Simulation summary

Within r²SCAN+rVV10, ScPtBi (space group F-43m) is found to have a formation energy of -1.05 eV per atom. Within r²SCAN, Na₂Sn₂Se₅ (space group Pbca) is found to have a formation energy of -0.75 eV per atom. 1T-SiS₂ was studied in r²SCAN, where its formation energy equals -0.63 eV per atom. Experimentally, SiS2 (Ibam) has a formation enthalpy of -250 kJ/mol (298 K, thermochemical tables). Th₂N₂Te (space group I4/mmm) was studied in r²SCAN, where its formation energy equals -2.08 eV per atom.